DFT results

r²SCAN+D3(BJ) predicts that trigonal Pt5Se6Te4 (P3m1, No. 156) (+1.5% uniaxial strain along [11-20]) has a mean atomic volume of 22.1 Å3/atom.

MACE-MPA-0 (machine-learned potential) predicts that Y4HfZrN6 (C2/m) has a mean atomic volume of 13.7 Å3/atom.

r²SCAN+D3(BJ)-ATM gives tetragonal RhPdZnGa (P4mm, No. 99) a mean atomic volume of 13.6 Å3/atom.

r²SCAN+D3(BJ) gives Ba4SbTe2I (I4/mmm) a mean atomic volume of 43.9 Å3/atom.

OFR2 gives tetragonal AuMgCu2 (P4/mmm, No. 123) a mean atomic volume of 14.1 Å3/atom.

r2SCAN gives tetragonal WPdNi2Ge2 (P4mm, No. 99) a mean atomic volume of 13.6 Å3/atom.

rVV10 predicts that ZrMoSe2Te2 (P-6m2) has a mean atomic volume of 25.7 Å3/atom.

PBE0-1/3 predicts that tetragonal CdGa2SnAs4 (I-42m, No. 121) has a mean atomic volume of 25.2 Å3/atom.

HSE06 gives cubic Ca2TiSnO6 (Fm-3m, No. 225) a mean atomic volume of 12.1 Å3/atom.

PBEsol predicts that tetragonal SrTiIr (P4/nmm, No. 129) has a mean atomic volume of 24.3 Å3/atom.

r2SCAN predicts that triclinic SnGe7Si4 (P1, No. 1) has a mean atomic volume of 22.7 Å3/atom.

HSE06+D3 gives monoclinic HfZrS3Se (Pm, No. 6) a mean atomic volume of 23.7 Å3/atom.

LDA gives rhombohedral InAlTe2 (R-3m, No. 166) a mean atomic volume of 26.2 Å3/atom.

PBEsol+D3(BJ) gives orthorhombic Cd2HgZnS4 (Pmm2, No. 25) a mean atomic volume of 23.0 Å3/atom.

Experimentally, PbCu2O2 (C2/c) has a volume of 15.08 Å³/atom (diffraction). TM predicts that PbCu2O2 (I41/amd) has a mean atomic volume of 14.6 Å3/atom.

SOGGA gives cubic Hf3TaO (Pm-3m, No. 221) a mean atomic volume of 16.9 Å3/atom.

r2SCAN predicts that LaRuGeSi2 (Fmm2) has a mean atomic volume of 18.7 Å3/atom.

Experimentally, CsAuTe (Pmma) has a volume of 39.55 Å³/atom (diffraction). PBEsol predicts that orthorhombic CsAuTe (Cmcm, No. 63) has a mean atomic volume of 41.3 Å3/atom.

PBEsol predicts that tetragonal Fe2CoPd2Ni (P4mm, No. 99) has a mean atomic volume of 12.3 Å3/atom.

SevenNet-0 (machine-learned potential) predicts that Cs2RbMg3H9 (R-3m) (-1% uniaxial strain along [11-20]) has a mean atomic volume of 16.3 Å3/atom.

r2SCAN predicts that rhombohedral ZnSiN2 (zinc silicon nitride) (R3m, No. 160) (at 5 GPa) has a mean atomic volume of 10.2 Å3/atom.

PBEsol predicts that orthorhombic Cs4BiAsSb4 (Fmm2, No. 42) has a mean atomic volume of 45.7 Å3/atom.

BEEF-vdW predicts that triclinic BaAg2HfSe3S (P1, No. 1) has a mean atomic volume of 29.0 Å3/atom.

In the lab, unstrained Sr2TiO4 (I4/mmm) shows a volume of 13.58 Å³/atom (diffraction). r2SCAN gives Ruddlesden-Popper distrontium titanate (I4/mmm, No. 139) (+1% biaxial strain in the (110) plane) a mean atomic volume of 13.9 Å3/atom.